C8H16N2NiS2 (C2/c): calculated and measured properties

Volume
- calculated, r2SCAN+rVV10: 8.47 Å³/atom
- measured: 8.81 Å³/atom (296 K, diffraction)